We ran SevenNet-0 (machine-learned potential) on Mg2O5Sn3 in Imm2, no. 44 (remark: without LO-TO splitting) and found that its highest zone-center phonon is 585 cm-1.

When orthorhombic tridymite (silicon(IV) oxide) in C2221, no. 20 is calculated with DFT (PBE) (remark: without LO-TO splitting), the highest zone-center phonon is 1215 cm-1. Experiment gives SiO2 (rutile (stishovite), P42/mnm) a highest zone-centre phonon of 967 cm⁻¹ (Raman scattering).

When Ag2Au2SbSn in Pmm2, no. 25 is calculated with MACE-MPA-0 (machine-learned potential) (remark: without LO-TO splitting), the highest zone-center phonon is 139 cm-1.

When rock-salt barium monosulfide is calculated with DFT (PBE) (remark: without LO-TO splitting), the highest zone-center phonon is 136 cm-1. In the lab, it shows a highest zone-centre phonon of 150 cm⁻¹ (infrared reflection TO mode).